compound & space group & system & expt. & theory & remark & result \\
\hline
ordered Sn0.375Ge0.375Si0.25 & Fmm2, no. 42 & - & - & LDA & - & density of states within about 0.4 eV of the Fermi level 0.034 states/eV per atom; energy of mixing from Ge3Si and Sn3Si in the P-4m2 structure 29.49 meV/atom \\
Ti2ZrCN2 & I4mm, no. 107 & P at the N position (next to 2 Ti and 4 Zr), site fraction 1/10 & - & r²SCAN & - & density of states within about 0.4 eV of the Fermi level 0.331 states/eV per atom \\
LaCrGe3 & P63/mmc & - & ordered moment 1.22 μB (hexagonal BaNiO3-type, for Cr, neutron diffraction) & LDA & - & density of states within about 0.4 eV of the Fermi level 0.457 states/eV per atom; spin polarisation near the Fermi level -3.77 %; largest spin moment on one atom 1.240 μB \\
B2 RuAl & Pm-3m & neutral Al vacancy, 32-atom cell & - & r²SCAN & - & density of states within about 0.4 eV of the Fermi level 0.807 states/eV per atom \\
NbMo2 & P-3m1, no. 164 & Ta at the Nb position, doped with 25% tantalum & - & r²SCAN & - & density of states within about 0.4 eV of the Fermi level 0.544 states/eV per atom \\
Lu2Co3Ru3B4 & Cmmm & - & - & GGA-PBE & - & density of states within about 0.4 eV of the Fermi level 0.530 states/eV per atom \\
C15 ZrCo2 & - & - & - & GGA-PBEsol & - & density of states within about 0.4 eV of the Fermi level 1.243 states/eV per atom \\
Ru2Pt & R32, no. 155 & Cu at the Ru position (next to 6 Pt and 6 Ru), site fraction 1/16 & - & GGA-PBEsol & - & density of states within about 0.4 eV of the Fermi level 1.107 states/eV per atom \\
Li2CdPb & Fm-3m, no. 225 & In at the Cd position, site fraction 1/8 & - & GGA-PBEsol & doubtful & density of states within about 0.4 eV of the Fermi level 0.267 states/eV per atom \\
ordered Hf0.5Zr0.5N & P4/mmm, no. 123 & neutral missing N atom (next to 4 Hf and 2 Zr), biaxial ε_∥ = -0.8% on (001), 32 atoms/cell & - & SCAN & - & density of states within about 0.4 eV of the Fermi level 0.319 states/eV per atom \\
Ti7C3N4 & R3m, no. 160 & Zr at the Ti position (site 6 of 7), doped with 14.3% zirconium & - & vdW-DF-cx & - & density of states within about 0.4 eV of the Fermi level 0.317 states/eV per atom \\
Co3Sn2S2 & R-3m & neutral S-on-Co antisite, 28-atom cell & - & revPBE & - & density of states within about 0.4 eV of the Fermi level 0.513 states/eV per atom; spin polarisation near the Fermi level 15.72 %; net spin moment of the cell 4.595 μB; largest spin moment on one atom 0.508 μB \\